## trigonal Ge₇Si₅ (space group P3m1), biaxially strained by +3% in the (101̄0) plane
GGA-PBEsol results
calculated band-gap energy: 0.00 eV

## cubic MnSi₂ (space group Fm3̄m)
DFT-LDA results
calculated band-gap energy: 0.00 eV

## MgCdS2 (space group R-3m), at 4 GPa
r2SCAN+D3(BJ) results
calculated band-gap energy: 2.00 eV

## CsBr (space group Pm-3m), on the lattice of CsCl
DFT-LDA results
calculated band-gap energy: 4.41 eV
expt.: unstrained CsBr (Pm-3m): band gap = 7.3 eV

## HfZrSiGe (space group Pm), -1% biaxial strain in the (001) plane
WC results
calculated band-gap energy: 0.00 eV

## K2NiF4-type TiSr₂O₄
GW (G₀W₀@PBEsol) results
calculated band-gap energy: 3.97 eV
expt.: band gap = 3.52 eV (powder, 295 K, diffuse reflectance)

## CdZn2SeTe2 (space group Cm), +1.2% biaxial strain in the (010) plane
vdW-DF2 results
calculated band-gap energy: 0.44 eV

## orthorhombic Al₂B₂N₃P (space group Pmm2)
HSE06@PBE results
calculated band-gap energy: 2.14 eV